Computed values

Crystal; Symmetry; System; observed; Functional; Result
Sr3Zn6Ga2Ge4; I4/mmm; -; -; r2SCAN; calculated band gap 0.00 eV
cubic VFe2Ru; F-43m; transition: Curie; -; PBE linear response; "Curie-Weiss temperature by linear response 1190 K; magnon bandwidth by linear response 685 meV; spin-wave stiffness by linear response 279 meV Å²"
hexagonal Ta4GaC3; P63/mmc; without spin polarization; -; r2SCAN; energy of formation -0.66 eV/atom
tetragonal BiCu2I5; I4/m; -; -; HSE06; calculated band gap 0.78 eV
tetragonal TaO(AsO4); P4/n; -; -; r2SCAN; calculated least direct gap 4.42 eV
K3FeO4; Pnma; -; volume 17.15 Å³/atom (diffraction); r2SCAN+U; volume 17.3 Å³/atom
monoclinic LiGd2TaO6; P21/c; -; -; PBE; net moment 0.00 μB/atom
monoclinic LiMoCl4; P2/c; -; -; r2SCAN+rVV10; "density 3.15 g/cm³; energy above competing phases 10 meV/atom; cohesive energy 3.69 eV/atom"